Formula	Symmetry	System	Method	Remark	Result	expt.
VWSi4	No. 123	-	DFT-PBEsol	-	density of states within about 0.2 eV of the Fermi energy 0.311 states/eV per atom; shear modulus (VRH average) 175.9 GPa; VRH-averaged elastic modulus E 412.0 GPa; C11 346.9 GPa; C12 155.3 GPa; C13 96.62 GPa	-
cubic BaF2	No. 225	+1.2% uniaxial strain along [001]	B3LYP	-	calculated min. direct gap 9.169 eV	unstrained BaF2 (fluorite, Fm-3m): smallest direct gap 11.0 eV (single crystal, Γ15-Γ1 interband transition, above exciton peak, reflection spectra)
L21 TaNi2Ga	-	-	DFT (LDA)	-	formation energy -0.4 eV per atom	-
C	No. 227	+1% biaxial strain in the (001) plane	Tersoff (force field)	-	V/N 6 A^3/atom	unstrained C (Fd-3m): volume 5.67 Å³/atom (313 K, diffraction)
PdAuGaSb	No. 156	-	WC	-	V/N 20 A^3/atom	-
rock-salt TiN	Fm-3m	-1% uniaxial strain along [111]	DFT (r2SCAN)	-	basal-plane ρλ 6.015 10⁻¹⁶ Ω m²; ρ0 × λ (∥ c) 5.891 10⁻¹⁶ Ω m²; total energy per atom referenced to zero strain 1.294 meV/atom; tension-positive uniaxial stress -4.516 GPa	-
KLiI2	P4/mmm	-	DFT-PBE	doubtful: the cell and its end members may not have kept one structure	energy of mixing ΔE_mix (reference states: KI and LiI, both in space group Fm-3m) 104.3 meV/atom	-
ordered LaAs0.5P0.5	No. 123	-	DFT-PBEsol	-	calculated E_gap 0.0 eV	-
SrAg5	No. 191	-	WC	-	density of states within about 0.2 eV of the Fermi energy 0.413 states/eV per atom	-
elpasolite Cs2AgBiBr6	-	at 1.5 GPa	DFT (r2SCAN)	-	calculated E_gap 1.6 eV	Cs2AgBiBr6 (double perovskite, Fm-3m) at ambient pressure: band gap 1.95 eV (diffuse reflectance)
AgCu2In	No. 187	-	PET-OMat-S (machine-learned potential)	-	formation energy 0.2 eV per atom	-
fergusonite LaNbO4	No. 15	at 4 GPa	DFT-PBEsol	-	shear modulus (VRH average) 62.41 GPa; VRH-averaged elastic modulus E 164.9 GPa; isotropic Poisson ratio (VRH) 0.321; isotropic aggregate VP 6.165 km/s; transverse elastic wave velocity in the polycrystal 3.167 km/s	-
c-BAs	-	-	PBE0	-	calculated E_gap 2.6 eV	band gap 1.82 eV (cubic (zinc blende), single crystal, 300 K, UV-visible absorption)
Ti2CuAl	No. 123	-	DFT-PBE	-	density of states within about 0.2 eV of the Fermi energy 0.924 states/eV per atom; Fermi velocity averaged over the Fermi surface 2.572 10⁵ m/s	-
GaAl3As4	P-4m2	-	PBE0@PBE	-	calculated min. direct gap 2.711 eV	Ga0.25Al0.75As (alloy, F-43m): smallest direct gap 2.42 eV (300 K, Schottky barrier photoresponse)
AuIn2	No. 225	at 4 GPa	DFT (r2SCAN)	-	λep 0.341; mean free path le of conduction electrons at room temperature 19.15 nm	-